Crystal & Space group & Case & experiment & Functional & Computed band gap [eV] \\
\hline
K4AgAuSb2 & C2/m & - & - & PBEsol & 1.0 \\
ZnCdRh₄O₈ (zinc cadmium rhodium oxide) & No. 216 & - & - & PBEsol & 0.7 \\
YAlO₃ (yttrium aluminum oxide) & No. 167 & (112̄0) facet, 10.6 Å thick & - & HSE06@PBE & 5.6 \\
Al₂AsP & No. 156 & (112̄0) facet, 7.9 Å thick & - & HSE06@PBE & 2.5 \\
Al₅AsSb₄ & No. 160 & - & - & PBEsol & 0.4 \\
Rb₂CdI₄ (rubidium cadmium iodide) & No. 139 & - & - & WC & 1.6 \\
rocksalt BrNa & - & - & band gap 7.5 eV (NaCl structure) & PBEsol & 4.1 \\
Bi₃SbSeTe₅ & No. 6 & freestanding sheet, 2-layer slab & - & r²SCAN+D4 & 0.7 \\
GeO₁₂Si₄Sn & No. 5 & - & - & PBE & 3.7 \\
SrCaTi₂O₆ (strontium calcium titanium oxide) & No. 121 & - & - & HSE06 & 3.6 \\
CdHgTe2 & P-4m2 & - & - & HSE06 & 0.6 \\
wurtzite ClCu & - & (112̄0) facet, 5.6 Å thick & bulk ClCu (F-43m): optical gap 3.2 eV (Z3 exciton absorption) & HSE06 & 3.7 \\
intermetallic TiNbRu₂ & No. 123 & (110) facet, 8.6 Å thick & - & AM05 & 0.0 \\
HgTe & F-43m & (110) surface, 11.8 Å film & bulk HgTe (F-43m): band gap 0.0 eV (300 K) & PBEsol & 0.3 \\
zincblende InP & No. 216 & (110) facet, 12.5 Å thick & bulk InP (sphalerite, F-43m): band gap 1.35 eV (at Γ) & PW91 & 1.1 \\
Hf2SSe3 & Pm & sheet, 2 layers & bulk Hf2SSe3 (alloy, P-3m1): band gap 1.35 eV (300 K, optical absorption edge) & r²SCAN+D3(BJ) & 0.9 \\
TiFe & - & (110) film, about 12 Å thick, with Ru for the outermost Fe & - & WC & 0.0 \\
TaNbP₂ (tantalum niobium phosphide) & No. 5 & - & - & PBE & 0.0 \\
intermetallic TiAu & - & slab model of the (110) surface, roughly 7 Å in thickness, outermost Au sites occupied by Pd & - & LDA & 0.0 \\
TiSnSe₄ (titanium tin selenide) & No. 74 & (110) facet, 5.2 Å thick & - & PBE & 0.4 \\
CuCrS₂ (copper chromium sulfide) & No. 160 & - & CuCrS2 (R3m): band gap 0.83 eV (nanostructure, UV-vis-NIR absorption) & r²SCAN & 0.4 \\
B₂NP & No. 160 & - & - & HSEsol & 1.1 \\
Mg2SnSiO6 & R3 & - & - & HSE06 & 5.3 \\
Ba₂OS & No. 166 & (112̄0) facet, 4.1 Å thick & - & optB86b-vdW & 2.0 \\